We ran DD-r²SCANH on the point defect Hf$_\text{Ti}$ in tetragonal magnesium orthotitanate (on 1 of 4 sublattice sites) and found that its calculated maximum gap around the Fermi energy is 6.305 eV and its calculated ε(lowest unoccupied) − ε(highest occupied) is 6.305 eV.
We ran DFT-HSE06 on a free-standing 2D crystal of Hf$_{2}$SnSe$_{6}$ (hafnium tin selenide) and found that its calculated maximum gap around the Fermi energy is 0.903 eV and its calculated ε(lowest unoccupied) − ε(highest occupied) is 0.903 eV.
When the point defect Mo$_\text{La}$ in orthorhombic lanthanum tantalate (on 1 of 4 sublattice sites) is calculated with B3PW91 (remark: doubtful), the calculated maximum gap around the Fermi energy is 2.389 eV.
We ran DFT-HSE06 on wolframite-type nickel molybdate (remark: not the ground state) and found that its calculated maximum gap around the Fermi energy is 2.811 eV, its calculated ε(lowest unoccupied) − ε(highest occupied) is 2.811 eV and its maximum local spin moment is 1.732 Bohr magnetons. In the lab, it shows a band gap of 1.7 eV (polycrystal, 295 K, optical reflectance edge). In the lab, NiMoO4 (C2/m) shows an ordered moment of 1.45 μB (for Ni, 1.5 K, neutron powder diffraction).
When a free-standing 2D crystal of AlPSSi is calculated with DFT-r2SCAN, the calculated maximum gap around the Fermi energy is 2.210 eV and the calculated ε(lowest unoccupied) − ε(highest occupied) is 2.210 eV.
We ran DD-r²SCANH on the point defect Ag$_\text{Mg}$ in MgO$_{4}$SiZn (space group Pmc2$_{1}$) (on 1 of 4 sublattice sites) (remark: doubtful) and found that its calculated maximum gap around the Fermi energy is 3.197 eV.
When sodium hexafluorotitanate (Na$_{2}$TiF$_{6}$) (space group P$\bar{3}$1m) is calculated with LDA+U, the calculated maximum gap around the Fermi energy is 5.327 eV and the calculated ε(lowest unoccupied) − ε(highest occupied) is 5.327 eV.
When a neutral O interstitial in CaH2O2 (space group P-3m1) (45-atom cell) is calculated with HSE06+D3(BJ), the calculated maximum gap around the Fermi energy is 5.715 eV and the calculated ε(lowest unoccupied) − ε(highest occupied) is 5.715 eV.
We ran revPBE0 on the point defect V$_\text{In}^{0}$ (site 2 of 3) in ScCu$_{4}$In$_{3}$O$_{8}$ (scandium copper indium oxide) (space group P2/m) (cell size N$_{atoms}$ = 32) (remark: doubtful) and found that its calculated maximum gap around the Fermi energy is 0.755 eV and its calculated ε(lowest unoccupied) − ε(highest occupied) is 0.000 eV.
We ran DFT-HSE06 on LiMnO4 (space group Cmcm) and found that its calculated maximum gap around the Fermi energy is 2.636 eV and its calculated ε(lowest unoccupied) − ε(highest occupied) is 2.636 eV.
We ran r²SCAN50 on the point defect Zn$_\text{Nb}$ in B-niobium pentoxide (space group C2/c) (on 1 of 8 sublattice sites) (remark: doubtful) and found that its calculated maximum gap around the Fermi energy is 5.224 eV. In experiments on undoped Nb2O5 (amorphous), the band gap is 3.4 eV.
We ran DD-RSH-CAM on As substituting for S (site 3 of 3) in La3CuSnS7 (space group P63) (1 in 28) and found that its calculated maximum gap around the Fermi energy is 1.492 eV, its calculated ε(lowest unoccupied) − ε(highest occupied) is 1.298 eV, its cell spin magnetic moment is 1 Bohr magnetons and its maximum local spin moment is 0.291 Bohr magnetons.
We ran DFT-HSE06 on the point defect P$_\text{O}$ in B$_{2}$BaO$_{6}$Pb (space group R$\bar{3}$) (on 1 of 24 sublattice sites) and found that its calculated maximum gap around the Fermi energy is 2.544 eV, its calculated ε(lowest unoccupied) − ε(highest occupied) is 2.544 eV, its cell spin magnetic moment is 1 Bohr magnetons and its maximum local spin moment is 0.334 Bohr magnetons.
When Cr substituting for Mo (site 1 of 3) in WMo3S6Te2 (space group P3m1) (1 in 9) is calculated with HISS, the calculated maximum gap around the Fermi energy is 0.497 eV and the calculated ε(lowest unoccupied) − ε(highest occupied) is 0.497 eV.
We ran DD-PBE0 on a neutral Ba vacancy (6-fold site) in Ba2SiS4 (space group Ama2) (28-atom cell) and found that its calculated maximum gap around the Fermi energy is 2.978 eV, its calculated ε(lowest unoccupied) − ε(highest occupied) is 1.843 eV, its cell spin magnetic moment is 2 Bohr magnetons and its maximum local spin moment is 0.314 Bohr magnetons.
When the point defect V$_\text{Se}^{0}$ (site 8 of 8) in ordered In$_{0.875}$Ga$_{0.125}$Se (space group P3m1) (cell size N$_{atoms}$ = 48) is calculated with HSE06+D3(BJ), the calculated maximum gap around the Fermi energy is 0.984 eV and the calculated ε(lowest unoccupied) − ε(highest occupied) is 0.984 eV.
We ran DFT-HSE06 on Ba substituting for Y in YVO4 (space group I41/amd) (1 in 6) and found that its calculated maximum gap around the Fermi energy is 3.759 eV, its calculated ε(lowest unoccupied) − ε(highest occupied) is 0.000 eV, its cell spin magnetic moment is 1 Bohr magnetons and its maximum local spin moment is 0.130 Bohr magnetons. When undoped YVO4 (I41/amd) is measured, the band gap is 3.7 eV (phosphor host, Eu activated).
When the point defect Mn$_\text{Co}$ in CoSnF$_{6}$ (cobalt tin fluoride) (space group R$\bar{3}$) (on 1 of 4 sublattice sites) is calculated with DFT-HSE06, the calculated maximum gap around the Fermi energy is 3.844 eV, the calculated ε(lowest unoccupied) − ε(highest occupied) is 3.844 eV, the cell spin magnetic moment is 14 Bohr magnetons and the maximum local spin moment is 4.651 Bohr magnetons.
When the point defect Al$_\text{Si}$ in InLiO$_{6}$Si$_{2}$ clinopyroxene (on 1 of 8 sublattice sites) is calculated with DFT-PBEsol, the calculated maximum gap around the Fermi energy is 3.616 eV and the calculated ε(lowest unoccupied) − ε(highest occupied) is 0.000 eV.
When Mo2SSe2Te (space group P3m1) is calculated with DFT-HSE06, the calculated maximum gap around the Fermi energy is 0.840 eV and the calculated ε(lowest unoccupied) − ε(highest occupied) is 0.840 eV.
When ordered ZnSe$_{0.375}$Te$_{0.625}$ (space group Cm) is calculated with DFT (LDA), the calculated maximum gap around the Fermi energy is 0.519 eV and the calculated ε(lowest unoccupied) − ε(highest occupied) is 0.519 eV.
When the point defect S$_\text{Si}^{0}$ in Cs$_{2}$S$_{3}$Si (space group C2/m) (cell size N$_{atoms}$ = 36) is calculated with revPBE0, the calculated maximum gap around the Fermi energy is 2.276 eV and the calculated ε(lowest unoccupied) − ε(highest occupied) is 2.118 eV.
When Na$_{3}$CrH$_{6}$ (sodium chromium hydride) (space group R$\bar{3}$) is calculated with DD-RSH-CAM, the calculated maximum gap around the Fermi energy is 6.588 eV, the calculated ε(lowest unoccupied) − ε(highest occupied) is 6.588 eV and the maximum local spin moment is 3.147 Bohr magnetons.
We ran rVV10 on Ge substituting for Si in SiP (space group P-3m1) (1 in 18) and found that its calculated maximum gap around the Fermi energy is 0.286 eV and its calculated ε(lowest unoccupied) − ε(highest occupied) is 0.286 eV. When undoped SiP (Cmc21) is measured, the band gap is 1.71 eV.
When FGaS (space group Pnnm) is calculated with r²SCAN+D3(BJ), the calculated maximum gap around the Fermi energy is 3.669 eV and the calculated ε(lowest unoccupied) − ε(highest occupied) is 3.669 eV.
When Ga substituting for Sn in CdSnO3 (space group Pnma) (1 in 8) is calculated with DFT-HSE06, the calculated maximum gap around the Fermi energy is 2.077 eV, the calculated ε(lowest unoccupied) − ε(highest occupied) is 0.368 eV, the cell spin magnetic moment is 1 Bohr magnetons and the maximum local spin moment is 0.247 Bohr magnetons. Experimentally, undoped CdSnO3 (Pnma) has an optical gap of 3.0 eV (at an unstated temperature).
When the point defect Ni$_\text{Cu}$ in AuCuGa$_{2}$O$_{4}$ (gold copper gallium oxide) (space group P$\bar{6}$m2) (on 1 of 4 sublattice sites) is calculated with DFT-HSE06, the calculated maximum gap around the Fermi energy is 1.410 eV, the calculated ε(lowest unoccupied) − ε(highest occupied) is 1.410 eV, the cell spin magnetic moment is 1 Bohr magnetons and the maximum local spin moment is 0.742 Bohr magnetons.
When the point defect Se$_\text{S}^{0}$ (site 1 of 3) in Hf$_{2}$S$_{3}$Se$_{3}$Sn (space group P3m1) (cell size N$_{atoms}$ = 63) is calculated with r²SCAN+rVV10, the calculated maximum gap around the Fermi energy is 0.503 eV and the calculated ε(lowest unoccupied) − ε(highest occupied) is 0.503 eV.
We ran DD-r²SCANH on a neutral Be vacancy (next to 3 S and 1 Se) in Be2Zn3S3Se2 (space group R3m) (40-atom cell) and found that its calculated maximum gap around the Fermi energy is 3.044 eV, its calculated ε(lowest unoccupied) − ε(highest occupied) is 0.044 eV, its cell spin magnetic moment is 2 Bohr magnetons and its maximum local spin moment is 0.297 Bohr magnetons.
We ran DFT-HSE06 on the point defect Co$_\text{Ca}$ in monoclinic CaGe$_{2}$O$_{5}$ (on 1 of 4 sublattice sites) and found that its calculated maximum gap around the Fermi energy is 4.441 eV, its calculated ε(lowest unoccupied) − ε(highest occupied) is 4.441 eV, its cell spin magnetic moment is 3 Bohr magnetons and its maximum local spin moment is 2.709 Bohr magnetons.
We ran HSE06+D3(BJ) on the point defect P$_\text{S}$ in ordered InSe$_{0.5}$S$_{0.5}$ (space group P2/m) (on 1 of 8 sublattice sites) and found that its calculated maximum gap around the Fermi energy is 0.673 eV and its calculated ε(lowest unoccupied) − ε(highest occupied) is 0.000 eV.
When Zn substituting for Cd (next to 3 S and 1 Se) in Cd6S4SeTe (space group P1) (1 in 24) is calculated with B3PW91, the calculated maximum gap around the Fermi energy is 1.545 eV and the calculated ε(lowest unoccupied) − ε(highest occupied) is 1.545 eV.